* PbF2 in Fm-3m, +1.2% biaxial strain in the (001) plane: DFT-PBE average volume per atom 18.2 Å3/atom; vs expt.: unstrained PbF2 (Fm-3m): volume = 17.46 Å³/atom (diffraction)
* dinickel germanide (Ni2Ge) in P63/mmc, hexagonal: DFT (r2SCAN) average volume per atom 11.5 Å3/atom
* InGaPAs in R3m, rhombohedral: DFT (r2SCAN) average volume per atom 24.2 Å3/atom
* GeSi5 in C2/m, monoclinic: Tersoff (force field) average volume per atom 20.4 Å3/atom
* MnAs4 in P-1: PET-OMat-S (machine-learned potential) average volume per atom 18.4 Å3/atom
* cubic Laves phase NaAu2: DFT (LDA) average volume per atom 19.2 Å3/atom; vs expt.: volume = 20.16 Å³/atom (diffraction)
* Hf3ZrN4 in C2/m, monoclinic, +1% uniaxial strain along [001]: PET-OMat-S (machine-learned potential) average volume per atom 11.8 Å3/atom
* Li2InBiS4 in C2/m: DFT-PBEsol average volume per atom 19.5 Å3/atom
* rock-salt lead monotelluride in Fm-3m, cubic: PET-OMAD-S (machine-learned potential) average volume per atom 33.4 Å3/atom; vs expt.: volume = 33.60 Å³/atom (diffraction)
* W3Nb2 in I4/mmm, tetragonal: DFT-PBEsol average volume per atom 16.3 Å3/atom
* PdNiIn3 in P3m1, trigonal: DFT-PBEsol average volume per atom 18.5 Å3/atom
* LaIr3 in R-3m, rhombohedral, at 8 GPa: PET-OMat-S (machine-learned potential) average volume per atom 18.1 Å3/atom
* antifluorite dilithium sulfide in Fm-3m, cubic, +2% biaxial strain in the (001) plane: DFT-PBEsol average volume per atom 15.5 Å3/atom; vs expt.: unstrained Li2S (Fm-3m): volume = 15.62 Å³/atom (diffraction)
* tetragonal lead(II) titanate in P4mm, tetragonal, +2% biaxial strain in the (110) plane: PET-MAD-S 1.6 (machine-learned potential) average volume per atom 13.5 Å3/atom; vs expt.: unstrained PbTiO3 (P4mm): volume = 12.67 Å³/atom (158 K, diffraction)
* Ge3Si5 in Amm2: LAK average volume per atom 21.7 Å3/atom
* zinc-blende SiGe, +2.4% biaxial strain in the (110) plane: GFN1-xTB (tight binding) average volume per atom 23.9 Å3/atom